DFT results

AlGaNP(11-20) (space group R3m), 7.1-Å-thick slab by HSEsol => ionization potential 5.94 eV
SnKAs, slab cut parallel to the (10-10) plane, roughly 7 Å in thickness, outermost As sites occupied by Sb by PBE0@PBE => ionization potential 3.95 eV
Si3Ge2Sn (space group P3m1), (11-20) surface, 8.1 Å film, hydrogen-capped by DFT (PBEsol) => ionization potential 4.58 eV
BiSbS3, sheet by DFT (PBE) (remark: doubtful) => ionization potential 5.70 eV
Sb2SSeTe (space group R3m), sheet, 2 layers by r2SCAN+rVV10 (remark: doubtful) => ionization potential 5.14 eV
2H-SnS₂ (space group P-3m1), two-dimensional structure, 2 monolayers by r2SCAN+D3(BJ) => ionization potential 7.07 eV [experimental value: SnS2 (P-3m1): ionisation energy 6.54 eV]
stishovite (SiO₂), (100) face, 4.2-Å-thick slab by DFT (PBEsol) => ionization potential 8.90 eV [experimental value: SiO2 (amorphous): ionisation energy 9.4 eV]
rhombohedral BiI₃, two-dimensional structure, 2 monolayers by HSE06@PBE => ionization potential 6.85 eV [experimental value: BiI3 (R-3): ionisation energy 6.3 eV (film, ultraviolet photoelectron spectroscopy)]